Calculated properties

compound	space group	system	functional	remark	result	observed
trigonal AsIn3NSb	P3m1	Si_As, on 1 of 4 sublattice sites	DFT-PBE	doubtful	electronic density of states near the Fermi level (within about 0.4 eV) 0.254 states/eV per atom	-
orthorhombic Al6Co2NiPtRh2	Imm2	-	DFT-PBEsol	-	electronic density of states near the Fermi level (within about 0.4 eV) 0.488 states/eV per atom; spin polarization around the Fermi energy 3.46 %; largest local spin magnetic moment μ_spin 0.640 μ_B; energy of mixing ΔE_mix (reference states: RhCoNiAl3 and RhCoPtAl3, both in space group Immm) 7.264 meV per atom	-
tetragonal Ge2Pd2Sr	I4/mmm	La_Sr, on 1 of 5 sublattice sites	SCAN	doubtful: it includes the strain energy of another functional's geometry	substitution energy -0.68 eV	-
C54 TiSi2	Fddd	(010) surface, 8.3 Å film	DFT-PBEsol	-	electronic density of states near the Fermi level (within about 0.2 eV) 0.545 states/eV per atom	-
CdI2	-	2D sheet	PBE+D4	-	E_vac − E_CBM 3.94 eV	-
2H-BaCoO3	P63/mmc	-	DFT-PBE	doubtful: it includes the strain energy of another functional's geometry	formation energy per atom -1.84 eV atom⁻¹	-
rhombohedral FeNi	R-3m	(11-20) surface plane, d_slab = 4.9 Å	DFT-PBEsol	-	avg. NN distance r_NN 2.394 Å; film thickness t from the outermost nuclear positions 3.646 Å; shortest interatomic distance d_min 2.369 Å	-
rhombohedral C2HfSi	R3m	C_i^{×}, biaxially strained by +2.25% in the (0001) plane (ordered-cell indices), supercell of 28 atoms, chemical potentials of the pure elements	SevenNet-0 (machine-learned potential)	-	formation energy 1.03 eV	-
α-BLiO2	-	(0 1 0) surface plane, d_slab = 10.9 Å	HSE06@PBE	-	calculated band gap E_g 6.92 eV	bulk BLiO2 (P21/c): optical gap 7.56 eV (vacuum-UV transmission cutoff)
beta-Si3N4	P63/m	neutral N vacancy (site 1 of 2), 28-atom cell	DFT-PBEsol	-	mean outward relaxation of the nearest neighbours around the defect -0.110 Å; maximum displacement of a host atom from its unrelaxed position 0.219 Å	-
rocksalt ClLi	-	-	SevenNet-0+D3(BJ) (machine-learned potential)	-	V/N 16.1 Å3/atom	volume 17.00 Å³/atom (diffraction)
beta-SiZr	Cmcm	N_i^{×}, 24-atom supercell	DFT (LDA)	-	electronic density of states near the Fermi level (within about 0.4 eV) 0.385 states/eV per atom	-
hexagonal La2O3	-	P_O (6-fold site), +1.5% (0001) epitaxial strain, dopant fraction 1/18	DFT-PBEsol	-	lattice constant a 3.963 Å; unit-cell edge length c 6.151 Å; mean dopant-site bond length (CN = 6) 2.910 Å; change in cell volume per atom 3.541 %	-
monoclinic C5Hf2Ta3	C2/m	S_C (next to 6 Hf), on 1 of 15 sublattice sites	PET-MAD-S 1.6 (machine-learned potential)	-	substitution energy -0.32 eV	-
cubic Al2Hf	Fd-3m	Au_Al, 3.12% Au doping	DFT-r2SCAN	-	lattice constant a 7.425 Å; mean dopant-site bond length (CN = 6) 2.599 Å; change in cell volume per atom 0.016 %	-
trigonal Cd2MgS4Zn	P3m1	(11-20) surface plane, d_slab = 8.0 Å	revPBE+D3(BJ)	-	valence band maximum below the vacuum level 6.12 eV	-